Computed values

1. rutile ZnF2 (P42/mnm): DFT-LDA cell volume per atom 11 Å^3/atom; vs measured: volume 11.56 Å³/atom (293 K, diffraction)
2. orthorhombic ReMo$_2$ (Fmmm, #69): vdW-DF-cx cell volume per atom 15 Å^3/atom
3. BiSbSeTe2 (Cm): MACE-MPA-0+D3(BJ) (machine-learned potential) cell volume per atom 31 Å^3/atom
4. trigonal GaLiCs$_2$H$_6$ (P$\bar{3}$m1, #164): DFT (PBEsol) cell volume per atom 15 Å^3/atom
5. orthorhombic Bi$_2$SrBa$_3$ (Immm, #71): PET-OMAD-S (machine-learned potential) cell volume per atom 42 Å^3/atom
6. Li2TaNbO6 (R3): SevenNet-0+D3(BJ) (machine-learned potential) cell volume per atom 11 Å^3/atom
7. orthorhombic In$_4$Ni (Ccce, #68): DFT (PBEsol) cell volume per atom 22 Å^3/atom
8. monoclinic InScN$_2$ (C2/m, #12): DFT (PBEsol) cell volume per atom 12 Å^3/atom
9. Hf3Ge2 (P4/mbm): DFT (PBEsol) cell volume per atom 18 Å^3/atom
10. tetragonal SnSiO$_4$ (I4$_1$md, #109): MACE-MPA-0+D3(BJ) (machine-learned potential) cell volume per atom 10 Å^3/atom
11. rhombohedral NbTa$_2$N$_3$ (R32, #155): AM05 cell volume per atom 11 Å^3/atom
12. hexagonal CuNi (P$\bar{6}$m2, #187): EAM (force field) cell volume per atom 11 Å^3/atom
13. orthorhombic AlGaNP (P222$_1$, #17): PET-OMAD-S (machine-learned potential) cell volume per atom 15 Å^3/atom
14. Mg2SiGeO6 (Cm): rigid-ion Morse (force field) cell volume per atom 11 Å^3/atom
15. CsFe2As2 (I4/mmm): MACE-MPA-0 (machine-learned potential) cell volume per atom 22 Å^3/atom
16. cubic Mg$_3$P$_2$ (Pn$\bar{3}$m, #224): r2SCAN meta-GGA cell volume per atom 21 Å^3/atom; vs measured: volume 20.75 Å³/atom (diffraction)
17. monoclinic NbTa$_7$C$_2$N$_2$ (Pm, #6): DFT (PBEsol) cell volume per atom 13 Å^3/atom
18. CuAlO2 (Pna21): MACE-MPA-0 (machine-learned potential) cell volume per atom 11 Å^3/atom; vs measured: CuAlO2 (R-3m): volume 10.04 Å³/atom (diffraction)
19. monoclinic Nb$_3$TaO$_{10}$ (Pm, #6): MACE-MPA-0 (machine-learned potential) cell volume per atom 18 Å^3/atom
20. rhombohedral AlInCdO$_4$ (R3m, #160): DFT (PBE) cell volume per atom 13 Å^3/atom
21. HfTiSi4 (Pm): DFT (PBEsol) cell volume per atom 15 Å^3/atom
22. orthorhombic Sn$_2$VNbO$_8$ (Immm, #71): DFT (PBEsol) cell volume per atom 12 Å^3/atom
23. theta-CuAl$_2$ (I4/mcm, #140): PET-OMAD-S (machine-learned potential) cell volume per atom 14 Å^3/atom; vs measured: volume 14.96 Å³/atom (diffraction)
24. monoclinic Ag$_2$As$_2$S$_3$Se$_3$ (Cm, #8): PET-OMat-S (machine-learned potential) cell volume per atom 24 Å^3/atom
25. alpha-BeO: DFT (PBEsol) cell volume per atom 7 Å^3/atom; vs measured: volume 6.90 Å³/atom (diffraction)
26. V6HgGe (Pm-3): DFT (PBEsol) cell volume per atom 14 Å^3/atom
27. tetragonal FeTi$_2$Hf (P4/mmm, #123): PET-OMat-S (machine-learned potential) cell volume per atom 16 Å^3/atom
28. tetragonal In$_2$Te$_5$ (I4/m, #87): SCAN cell volume per atom 35 Å^3/atom; vs measured: In2Te5 (C2/c): volume 35.19 Å³/atom (diffraction)
29. NaGaTe₂ (I4/mcm): r2SCAN meta-GGA cell volume per atom 29 Å^3/atom
30. cubic W$_2$InLiO$_6$ (Fm$\bar{3}$m, #225): DFT (PBEsol) cell volume per atom 12 Å^3/atom
31. 3C-SiC: SCAN cell volume per atom 10 Å^3/atom; vs measured: volume 10.35 Å³/atom (diffraction)
32. CuAl2-type NiTa$_2$ (I4/mcm, #140): DFT (PBE) cell volume per atom 16 Å^3/atom; vs measured: volume 15.69 Å³/atom (diffraction)